First-principles data

At the HSE06 level, orthorhombic Mg2GaPN4 (Pmn21, no. 31) shows a computed smallest direct gap of 4.058 eV. At the HSE06 level, tetragonal Al4NPAs2 (P-4m2, no. 115) (using the Ga4NPAs2 cell parameters) shows a computed smallest direct gap of 1.374 eV. According to DD-r2SCANH, orthorhombic Cs2AuCl (Cmcm, no. 63) ((001) in-plane biaxial strain of -1.2%) has a computed smallest direct gap of 1.966 eV. At the GW (G₀W₀@HSE06) level, RbC2N2Br (C2/m) (-0.75% biaxial strain in the (001) plane) shows a computed smallest direct gap of 8.776 eV. According to HSE06, Cu2CdSnS2Te2 (Fmm2) (at 2 GPa) has a computed smallest direct gap of 0.620 eV. According to LDA, rock-salt BaO (P = 8 GPa) has a computed smallest direct gap of 1.322 eV. Experiment gives BaO (NaCl type, Fm-3m) at ambient pressure a smallest direct gap of 3.98 eV (single crystal, 2 K, direct gap at X point). According to PBEsol, chalcopyrite ZnSiAs2 (I-42d, no. 122) has a computed smallest direct gap of 1.027 eV. Experiment gives it a smallest direct gap of 2.13 eV (300 K, A transition, electroreflectance). According to HSE06, hexagonal CsMgI3 (P63/mmc, no. 194) has a computed smallest direct gap of 4.408 eV. In the lab, it shows a band gap of 4.8 eV (CsNiCl3 type, approximate value). At the HSEsol+SOC level, tetragonal In3GaN4 (I-42m, no. 121) shows a computed smallest direct gap of 0.870 eV. At the SCAN level, ScAuO2 (R-3m) shows a computed smallest direct gap of 2.033 eV. According to RS-DDH+SOC, rhombohedral ZnIn4P4Se (R3m, no. 160) has a computed smallest direct gap of 1.164 eV. According to r²SCAN, rock-salt AlN has a computed smallest direct gap of 6.528 eV. In experiments on AlN (F-43m), the smallest direct gap is 5.93 eV (film, spectroscopic ellipsometry). According to r2SCAN+D3(BJ), monoclinic GaSBr (C2/m, no. 12) has a computed smallest direct gap of 2.669 eV. At the PBE0 level, LiScC (F-43m) (+2% uniaxial strain along [111]) shows a computed smallest direct gap of 2.323 eV. At the LDA level, 3R-WS2 ([1-100] axis strained uniaxially by +2.4%) shows a computed smallest direct gap of 1.676 eV. Measurements on unstrained WS2 (3R, R3m) find a smallest direct gap of 2.06 eV (77 K, A exciton transition energy, exciton binding not added). At the B3PW91 level, trigonal Cs3Nb2BiO9 (P-3m1, no. 164) shows a computed smallest direct gap of 2.034 eV. According to HSE06, Cs2SrH4 (I4/mmm) has a computed smallest direct gap of 3.865 eV. According to SOGGA11-X, HgZnTe2 (P-4m2) (+3% biaxial strain in the (001) plane, other dimensions held) has a computed smallest direct gap of 2.237 eV. At the HSE06 level, hexagonal GaBr2I (P63/mmc, no. 194) ((11-20) biaxial strain, ε_∥ = -1.5%, ε_⊥ = 0) shows a computed smallest direct gap of 1.977 eV. According to DD-RSH-CAM, tetragonal GeC (P42/mnm, no. 136) has a computed smallest direct gap of 3.352 eV. At the HSE06 level, orthorhombic In4GaP4Sb (Imm2, no. 44) (P = 3 GPa) shows a computed smallest direct gap of 0.998 eV. According to r²SCAN, trigonal Ba3SrTa2O9 (P-3m1, no. 164) ((10-10) in-plane biaxial strain of -1.2%) has a computed smallest direct gap of 4.044 eV. According to HSE12, monoclinic CdSnO3 (P21/m, no. 11) ([010] axis strained uniaxially by -0.75%) has a computed smallest direct gap of 2.914 eV. When unstrained CdSnO3 (Pnma) is measured, the optical gap is 3.0 eV (at an unstated temperature). According to PBEsol, HfSiO4 (I41/amd) (+2% biaxial strain in the (110) plane) has a computed smallest direct gap of 5.567 eV.